{"compound": "wurtzite InAs", "space_group": "P63mc, #186", "method": "PBEsol", "volume [Å³/atom]": 28.2, "observed": "InAs (F-43m): volume = 27.79 Å³/atom (diffraction)"}
{"compound": "Nb1 Si4 Ta2 Zr1", "space_group": "Pmmm, #47", "method": "PBEsol", "volume [Å³/atom]": 15.9}
{"compound": "F7 H1 Sr3 Zn1", "space_group": "Amm2, #38", "method": "SevenNet-0 (machine-learned potential)", "volume [Å³/atom]": 15.7}
{"compound": "rock-salt ScBi", "space_group": "Fm-3m", "method": "SevenNet-0 (machine-learned potential)", "volume [Å³/atom]": 27.6}
{"compound": "Ag3 Au1 Cu2 Sn2", "space_group": "Pm, #6", "method": "PW91", "volume [Å³/atom]": 17.9}
{"compound": "Li1 O3 Ta1", "space_group": "R-3c, #167", "system": "uniaxially strained by -0.75% along [1-100]", "method": "PBEsol", "volume [Å³/atom]": 10.6, "observed": "unstrained Li1 O3 Ta1 (R3c): volume = 10.57 Å³/atom (293 K, diffraction)"}
{"compound": "YLuTa2O8", "space_group": "P2", "system": "at 1.5 GPa", "method": "PBEsol", "volume [Å³/atom]": 11.7}
{"compound": "Hf1 O6 Pb2 Zr1", "space_group": "Fm-3m, #225", "method": "MACE-MPA-0 (machine-learned potential)", "volume [Å³/atom]": 14.6}